Computed values

Formula; Space group; Case; Functional; Mean atomic volume [Å³/atom]; observed
orthorhombic Ba2PtCu intermetallic; Amm2, orthorhombic; -; MACE-MPA-0 (machine-learned potential); 31.4; -
rhombohedral Cd4SSeTe2; R-3m, rhombohedral; pressurized to 1.5 GPa; r²SCAN; 24.2; -
ZrSnS3Te; P3m1; -; LDA; 23.4; -
Sc3Pt2Zn; P4/mmm; -; HISS; 18.0; -
cubic MgYAg2 intermetallic; Fm-3m, cubic; -; r²SCAN; 21.1; -
YPd2Ge2; I4/mmm; -; r²SCAN; 18.2; -
tetragonal silver zinc lead sulfide Ag2ZnPbS4; I-4, tetragonal; -; SevenNet-0 (machine-learned potential); 24.4; -
monoclinic GaIn3P3As; Pm, monoclinic; -0.75% (001) biaxial strain; PET-OMAD-S+D3(BJ) (machine-learned potential); 23.7; -
Hf2NbN3; Immm; -; r²SCAN; 11.3; -
cubic VW intermetallic; Fd-3m, cubic; -; GGA-PBEsol; 14.4; -
CuPd3; I4/mmm; -; HSE06; 14.3; -
fluorite-type nickel disilicide; -; +1% (001) biaxial strain; GGA-PBEsol; 13.1; unstrained NiSi2 (Fm-3m): volume 13.17 Å³/atom (diffraction)
rhombohedral hafnium gallium carbide Hf2GaC; R-3m, rhombohedral; under uniaxial strain of +1.5% in the [11-20] direction; HISS; 16.2; -
Ca2HFCl2; P-4m2; -; r²SCAN; 16.9; -
tetragonal strontium yttrium silver fluoride Sr2YAgF8; I4/mmm, tetragonal; -; PET-MAD-S 1.6+D3(BJ) (machine-learned potential); 15.0; -
Li2O; P42/mnm; -; PET-MAD-S 1.6 (machine-learned potential); 9.4; Li2O (Fm-3m): volume 8.19 Å³/atom (diffraction)